Computed values

Calculations on Na3AuO in Pm-3m with PBEsol yield a harmonic average of the effective mass of holes over crystal directions of 0.612 m_e, a G_Hill of 21.77 GPa, a Hill-averaged Young's modulus of 53.94 GPa, a stiffness matrix element C11 of 68.77 GPa and a stiffness matrix element C12 of 17.29 GPa.
With PET-OMAD-S (machine-learned potential), we obtain for PbGe in P63mc (+0.75% biaxial strain in the (11-20) plane) a total energy per atom referenced to zero strain of 0.615 meV per atom and a mean in-plane stress (negative in compression) of 0.429 GPa.
With AM05, we obtain for hexagonal tungsten mononitride in P-6m2 (+1.2% [1-100] uniaxial strain) an electronic density of states near the Fermi level (within about 0.2 eV) of 0.526 states/eV per atom and a ⟨v_F⟩ of 6.933 10⁵ m/s.
With PBEsol, we obtain for TaSbO5 in Cmmm (at 5 GPa) a cell volume per atom of 18.0 Å³/atom.
Experiment gives HfO2 (monoclinic, P21/c) at ambient pressure a smallest direct gap of 5.61 eV (powder, 300 K, diffuse reflectance). Calculations on cubic hafnia (at 8 GPa) with PBE yield a calculated direct band gap of 3.821 eV.
Calculations on ordered Si0.5Ge0.5 in Ama2 (+2% [010] uniaxial strain) with Tersoff (force field) yield a cell volume per atom of 21.5 Å³/atom.
Calculations on PtInAl in F-43m ((001) biaxial strain, ε = +2.4%) with PBE yield an electronic density of states near the Fermi level (within about 0.2 eV) of 0.398 states/eV per atom, a ⟨v_F⟩ of 10.48 10⁵ m/s, a total energy per atom referenced to zero strain of 8.791 meV per atom and a mean in-plane stress (negative in compression) of 2.944 GPa.
Calculations on 2H-silver gallium oxide in P6_3/mmc ((0001) biaxial strain, ε = -1.2%) with PBE yield a CBM effective mass of 0.30 m_e.